Calculated properties

* ordered W0.75Mo0.25Te2 [P-6m2]: rSCAN calculated minimum direct energy gap 0.938 eV
* ordered AlP0.25As0.75 [Amm2], biaxial ε∥ = -2.4%, (001) plane: PBE calculated minimum direct energy gap 1.470 eV
* calcite-type GaBO3 [R-3c]: SCAN calculated minimum direct energy gap 4.893 eV
* cubic pyrochlore Ca2Ta2O7, biaxial ε∥ = +1.5%, (111) plane: HSE06@PBE calculated minimum direct energy gap 4.278 eV
* GaS, sheet: PBEsol calculated minimum direct energy gap 2.430 eV
* Sb2SeTe2, sheet, biaxial strain ε∥ = -0.5%: PBEsol (remark: doubtful) calculated minimum direct energy gap 0.925 eV
* ordered GeS0.5Se0.5 [Pmn21], biaxial ε∥ = +1.2%, (010) plane: TASK calculated minimum direct energy gap 1.857 eV; vs experimental value: unstrained GeS0.5Se0.5 (alloy, Pnma): smallest direct gap 1.38 eV (polarised absorption and photoreflectance)
* HfTiO4 [P4/nbm], -2.4% biaxial strain in the (001) plane: WC calculated minimum direct energy gap 2.974 eV
* HfTiZr2S8 [C222], biaxial ε∥ = -1.5%, (100) plane: GFN1-xTB (tight binding) calculated minimum direct energy gap 0.541 eV
* Zn3HgSe4 [R3m]: LDA (remark: doubtful: the gap is so narrow that the bands may be crossed or inverted) calculated minimum direct energy gap 0.132 eV
* CuPt-ordered Ga0.5Al0.5As: PBEsol+D3 calculated minimum direct energy gap 0.940 eV
* niningerite (MgS): PBEsol calculated minimum direct energy gap 3.699 eV
* 2H-Si0.5Ge0.5, biaxial ε∥ = -2.4%, (0001) plane: GW (G0W0@PBE) calculated minimum direct energy gap 1.377 eV
* hexagonal La2O3 [P-3m1]: AM05 calculated minimum direct energy gap 3.979 eV; vs experimental value: La2O3 (C-form, Ia-3): optical gap 5.6 eV (film, onset of strong absorption, UV absorption edge)
* Na3VO4 [I-42m], +1.6% biaxial strain in the (001) plane: PBEsol calculated minimum direct energy gap 3.958 eV
* cubic CsTlCl3 [Fm-3m], +3% strain applied along the [111] axis: LDA calculated minimum direct energy gap 1.049 eV
* Sb4S4BrI3 [Pm], +1% uniaxial strain along [001], other dimensions held: HSE06@PBE (remark: doubtful: the step to a band edge, which was taken from another method's bands, may not hold here) calculated minimum direct energy gap 2.253 eV
* ZrO2 [P42/nmc]: MS2 calculated minimum direct energy gap 4.513 eV; vs experimental value: ZrO2 (tetragonal, P42/nmc): smallest direct gap 5.87 eV (film, nanostructure, 5 nm layers in Al2O3 nanolaminate, Al2O3 absorption subtracted, optical transmission and reflection)
* CaPbPBr [Pmm2]: HSE06 calculated minimum direct energy gap 1.630 eV
* cubic GeTe: HSE06@PBE (remark: doubtful: the step to a band edge, which was taken from another method's bands, may not hold here) calculated minimum direct energy gap 0.354 eV
* Mg3Zn5Te8 [Pmm2], Pmm2 order with 25% unlike pairs: HSE06@PBE calculated minimum direct energy gap 2.303 eV
* LaLuO3 [P3m1], biaxial ε∥ = -2.4%, (0001) plane: GW (G0W0@PBE) (remark: doubtful: the result may have an error that comes from the set-up or the analysis) calculated minimum direct energy gap 4.779 eV; vs experimental value: unstrained LaLuO3 (perovskite, Pnma): optical gap 5.6 eV
* In8TeSSe6 [P3m1]: HSE06 calculated minimum direct energy gap 1.014 eV
* YSc2Ga3N6 [Cm], lattice parameters set to YSc2In3N6 values: LDA calculated minimum direct energy gap 1.423 eV
* SrZrO2S [P4/mmm]: r²SCAN+D3(BJ) calculated minimum direct energy gap 2.921 eV
* GaScN2 [R-3m]: GW (G0W0@PBE) calculated minimum direct energy gap 4.024 eV
* rock-salt ZnO, biaxial ε∥ = -2%, (111) plane: PBE0@PBE calculated minimum direct energy gap 4.173 eV; vs experimental value: unstrained ZnO (P63mc): band gap 3.2 eV (bulk)
* ScInC3N6 [R3c]: PBEsol calculated minimum direct energy gap 2.699 eV
* sulphotsumoite (Bi3Te2S), biaxial ε∥ = -1.6%, (0001) plane: PBE+D3(BJ) (remark: doubtful: the gap is so narrow that the bands may be crossed or inverted) calculated minimum direct energy gap 0.151 eV
* BiSbSe2Te, sheet: r2SCAN calculated minimum direct energy gap 1.372 eV
* ordered Mg0.25Zn0.75O [Cm], sheared by +5.4% between the [010] and [100] axes: HSE06@PBE calculated minimum direct energy gap 3.041 eV; vs experimental value: Mg0.25Zn0.75O (alloy, P63mc): band gap 3.83 eV (film, optical absorption)
* ordered Mg0.5Zn0.5O [Cm]: PBE0 calculated minimum direct energy gap 4.339 eV; vs experimental value: Mg0.5Zn0.5O (alloy, P63mc): band gap 4.5 eV (film)